Calculated properties

Y2CdP2Br2 [R3m], +1.5% (0001) biaxial strain by r2SCAN => strain perpendicular to the (0001) plane -1.250 %
marcasite ferrous disulfide [Pnnm], -2% (001) biaxial strain by PBEsol => electron effective mass m* 1.47 m₀
CaSrHfZrO6 [F-43m] by SCAN => calculated direct gap E_g,dir 4.054 eV
TlCoTiO4 [Pnma] by r2SCAN => maximum spin magnetic moment on a single atom 2.750 Bohr magnetons
Ga2AlBN4 [R3m] by LDA => directional harmonic mean hole mass ⟨1/m_h*⟩⁻¹ 0.560 m₀
lanthanum yttriate [P3m1] by HSE06 => calculated direct gap E_g,dir 5.890 eV
carborundum [R3m] by PET-OMat-S (machine-learned potential) => cell volume per atom 10.8 Å³ per atom; vs observed: SiC (P3m1): volume 10.33 Å³/atom (diffraction)
In4NPAs2 [R3m] by PET-MAD-S 1.6 (machine-learned potential) => bulk modulus B 68 GPa